| formula | symmetry | system | method | remark | highest zone-center phonon [cm⁻¹] | measured |
|---|---|---|---|---|---|---|
| tetragonal InGaN2 | P-4m2 | - | PET-OMAD-S (machine-learned potential) | without LO-TO splitting | 607 | - |
| MoTaW2 | P4/mmm | - | PBEsol | without LO-TO splitting | 236 | - |
| diamond (carbon) | - | - | PBEsol | without LO-TO splitting | 1309 | highest zone-centre phonon 1332.3 cm⁻¹ (diamond, triply degenerate, only first-order mode, Raman) |
| wurtzite copper iodide | - | - | PET-OMAD-S (machine-learned potential) | without LO-TO splitting | 156 | CuI (F-43m): highest zone-centre phonon 133 cm⁻¹ (single crystal, 80 K, Raman) |
| O3-NaScO2 | R-3m | - | PBEsol | without LO-TO splitting | 529 | - |
| orthorhombic W2IrAg | Pmm2 | - | r2SCAN | without LO-TO splitting | 222 | - |
| rhombohedral AlBNAs | R3m | biaxial ε_∥ = +2.4%, (10-10) plane | PBEsol | without LO-TO splitting | 810 | - |
| fluorite-type PtGa2 | Fm-3m | - | PBEsol | without LO-TO splitting | 170 | - |